With DFT (PBE), we obtain for TiSi2O6 (space group C222) a volume of 16 Å³ per atom.
With DFT (PBE), we obtain for Ge2BiSbTe5 (space group Cm, no. 8) a volume of 33 Å³ per atom.
Calculations on MgCdSnGeO6 (space group R3, no. 146) with DFT (r2SCAN) yield a volume of 11 Å³ per atom.
With SevenNet-0+D3(BJ) (machine-learned potential), we obtain for hexagonal BTO (-2% uniaxial strain parallel to [0001]) a volume of 13 Å³ per atom. In experiments on unstrained BaTiO3 (P63/mmc), the volume is 13.21 Å³/atom (296 K, diffraction).
Calculations on GaAl3S4 (gallium aluminum sulfide) (space group I-42m, no. 121) with DFT (PBEsol) yield a volume of 20 Å³ per atom.
Calculations on B4 magnesium sulfide with DFT (PBE) yield a volume of 23 Å³ per atom. Experiment gives MgS (Fm-3m) a volume of 17.61 Å³/atom (diffraction).
With PET-MAD-S 1.6 (machine-learned potential), we obtain for TcO3 (technetium trioxide) (space group Pm-3m, no. 221) a volume of 13 Å³ per atom.
Calculations on Pb3SnSe4 (lead tin selenide) (space group P4/mmm, no. 123) with DFT (PBE) yield a volume of 29 Å³ per atom.
Calculations on anatase HfO2 (space group I41/amd) with SCAN yield a volume of 14 Å³ per atom. When HfO2 (P21/c) is measured, the volume is 11.53 Å³/atom (diffraction).
With PET-OMat-S (machine-learned potential), we obtain for Sr2Mn2SiGe (space group Pmm2) a volume of 25 Å³ per atom.
With MACE-MPA-0 (machine-learned potential), we obtain for HgZn3S4 (mercury zinc sulfide) (space group P3m1, no. 156) a volume of 22 Å³ per atom.
With DFT (r2SCAN), we obtain for BaAu5 (space group P6/mmm) a volume of 22 Å³ per atom. Measurements on it find a volume of 21.23 Å³/atom (diffraction).
Calculations on Ca2TiSiO6 (space group P4/mmm) with SevenNet-l3i5 (machine-learned potential) yield a volume of 11 Å³ per atom. When Ca2TiSiO6 (Fm-3m) is measured, the volume is 10.17 Å³/atom (diffraction).
Calculations on Mn2NiAgSb2 (manganese nickel silver antimonide) (space group R3m, no. 160) with PET-OMat-S (machine-learned potential) yield a volume of 20 Å³ per atom.
With GFN1-xTB (tight binding), we obtain for Ga5P3As2 (space group I-4m2, no. 119) a volume of 23 Å³ per atom.
Calculations on InAlSbAs (space group R3m, no. 160) with DFT (PBE) yield a volume of 30 Å³ per atom.
Calculations on zinc-blende AlP (space group F-43m) (-1.6% uniaxial strain along [110]) with DFT (r2SCAN) yield a volume of 20 Å³ per atom.
Calculations on CuIn2SnO6 (copper indium tin oxide) (space group P-6m2, no. 187) (under an applied pressure of 10 GPa) with DFT (r2SCAN) yield a volume of 12 Å³ per atom.
With rev-vdW-DF2, we obtain for Sn5C4Ge (space group P3m1, no. 156) a volume of 18 Å³ per atom.
With DFT (LDA), we obtain for YInP2 (yttrium indium phosphide) (space group P4/mmm, no. 123) a volume of 21 Å³ per atom.
Calculations on Sn3ZnO4 (space group Pmm2) (-1.5% biaxial strain in the (001) plane) with MACE-MPA-0+D3(BJ) (machine-learned potential) yield a volume of 18 Å³ per atom.
Calculations on Ga4P3Sb (space group Amm2) with DFT (r2SCAN) yield a volume of 22 Å³ per atom.
Calculations on FeCoGeSi (space group P21) (+1% biaxial strain in the (001) plane) with DFT (PBE) yield a volume of 12 Å³ per atom.
Calculations on PbSnCS (space group P3m1, no. 156) with DFT (LDA) yield a volume of 22 Å³ per atom.